[hybrid DFT (HSE06)] Sm₂SiO₄Se in Pbcm, orthorhombic (remark: 4f levels left out): calculated direct band gap = 3.69 eV
[HSE06+D3] indium dibromide in Pnna, orthorhombic: calculated direct band gap = 3.20 eV, mass density = 4.27 g/cm^3, decomposition energy (negative if stable) = 18 meV atom⁻¹; vs experiment: density 4.22 g/cm³
[hybrid DFT (HSE06)] ordered Sr₀.₅Ca₀.₅Ga₂O₄ in P2₁, monoclinic: calculated direct band gap = 4.72 eV, calculated band-gap energy (incl. SOC) = 4.72 eV
[hybrid DFT (HSE06)] MnZr₄(PO₄)₆ in R3̄, rhombohedral: calculated direct band gap = 5.82 eV
[hybrid DFT (HSE06)] Dy₂Ti₂O₅S₂ in I4/mmm, tetragonal (remark: 4f levels left out): calculated direct band gap = 1.88 eV
[hybrid DFT (HSE06)] barium triselenide in P4̄2₁m, tetragonal: calculated direct band gap = 1.99 eV, calculated band-gap energy (incl. SOC) = 1.84 eV; vs experiment: smallest direct gap 1.7 eV (powder, optical absorption edge), band gap 1.6 eV (powder, optical absorption edge)
[hybrid DFT (HSE06)] AgIn₃As₂Se₂ in P4̄m2, tetragonal: calculated direct band gap = 0.45 eV
[hybrid DFT (HSE06)] InGaSnO₅ in P2/m, monoclinic: calculated direct band gap = 3.26 eV